First-principles data

DFT-LDA run on ordered Cd0.75Zn0.25S (P-43m, no. 215) finished: theoretical smallest valence-to-conduction band gap at the same k-point = 0.888 eV
PBE0@PBE run on ordered YIn0.5Ga0.5O3 (P-6m2, no. 187) finished: theoretical energy gap = 4.64 eV
PW91 run on SrSnO2 (R3m, no. 160) (remark: doubtful) finished: electron effective mass m* = 1.81 m_0
CHGNet 0.3.0 (machine-learned potential) run on CdZn3S2Te2 (P-4m2) (remark: doubtful: it relaxed to a cell whose proportions differ from the given one's by over 8%) finished: average volume per atom = 26.2 Å³ per atom
GGA-PBEsol run on TiRuO3 (R3c, no. 161), under 5 GPa finished: average volume per atom = 9.8 Å³ per atom
GGA-PBE run on Ru2FeSn (Fm-3m, no. 225) (remark: doubtful) finished: magnetization M = 1.04 μB per atom; vs lab value: saturation moment per atom = 0.825 μB (Heusler, 77 K, in a field of 7 kOe)
GGA-PBEsol run on ZnAl (R-3m, no. 166) finished: average volume per atom = 15.3 Å³ per atom
r2SCAN meta-GGA run on NaLaZr2O6 (P4/mmm) (remark: doubtful) finished: directional harmonic mean hole mass ⟨1/mh*⟩⁻¹ = 1.681 m_0
HSE03 run on cubic indium nitride, (111)-plane biaxial strain: +3% (remark: doubtful: the step to a band edge, which was taken from another method's bands, may not hold here) finished: theoretical energy gap = 0.00 eV; vs lab value: unstrained InN (zincblende, F-43m): band gap = 0.61 eV (direct)
GGA-PBEsol run on NiS3 (Pmmm, no. 47) finished: DOS within ~0.2 eV of EF = 0.487 states/eV per atom
PET-OMat-S (machine-learned potential) run on ordered GeS0.25Se0.25Te0.5 (P2/m, no. 10) finished: average volume per atom = 24.2 Å³ per atom
rigid-ion Morse (force field) run on ordered Mg0.25Zn0.75O (I-42m, no. 121), (001)-plane biaxial strain: -1.5% finished: E_strain = 1.344 meV per atom, average in-plane normal stress (+ tensile, − compressive) = -1.266 GPa
WC run on ordered W0.25Mo0.75O2 (P2/m, no. 10) finished: DOS within ~0.4 eV of EF = 0.370 states/eV per atom
GFN1-xTB (tight binding) run on TaWMo2Se8 (Pmm2, no. 25), under biaxial strain of +2.25% in the (010) plane, other dimensions fixed finished: DOS within ~0.4 eV of EF = 0.304 states/eV per atom, E_strain = 10.31 meV per atom, average in-plane normal stress (+ tensile, − compressive) = 3.643 GPa
PET-OMAD-S (machine-learned potential) run on TiNbMoSi6 (P2), +1.2% biaxial strain in the (001) plane finished: average volume per atom = 14.0 Å³ per atom
GGA-PBEsol run on Ba3B6Ge2O16 (P-1), -1% biaxial strain in the (001) plane finished: theoretical smallest valence-to-conduction band gap at the same k-point = 4.461 eV
DFT-LDA run on D022 VAl3 (I4/mmm), +3.6% biaxial strain in the (001) plane (remark: without LO-TO splitting) finished: highest Γ-point phonon frequency = 340 cm⁻¹
PET-MAD-S 1.6 (machine-learned potential) run on ordered Ta0.5Nb0.5Ge2 (P2, no. 3) finished: average volume per atom = 16.0 Å³ per atom
GGA-PBEsol run on titanium dioxide-B, (001)-plane biaxial strain: +1.5% finished: theoretical energy gap = 2.72 eV; vs lab value: TiO2 (TiO2 (B), C2/m): band gap = 3.0 eV (n-type)
GGA-PBE run on ZnHfP2 (R3m), at 2 GPa finished: relative volume variation = -2.959 %
GGA-PBEsol run on tetragonal perovskite barium titanate, uniaxial strain ε = -1.2% along [110] finished: theoretical energy gap = 1.77 eV; vs lab value: unstrained BaTiO3 (P4mm): band gap = 3.1 eV (single crystal)
PET-OMat-S (machine-learned potential) run on MgTe (magnesium telluride) (F-43m, no. 216) finished: average volume per atom = 34.5 Å³ per atom; vs lab value: MgTe (P63mc): volume = 32.42 Å³/atom (diffraction)
PBE+U run on Mn3Ag4ZnO8 (C2/m, no. 12) finished: magnetization M = 0.69 μB per atom
Tersoff (force field) run on wurtzite zinc oxide, uniaxial strain ε = +0.8% along [1-100] finished: average volume per atom = 11.8 Å³ per atom; vs lab value: unstrained ZnO (P63mc): volume = 11.80 Å³/atom (diffraction)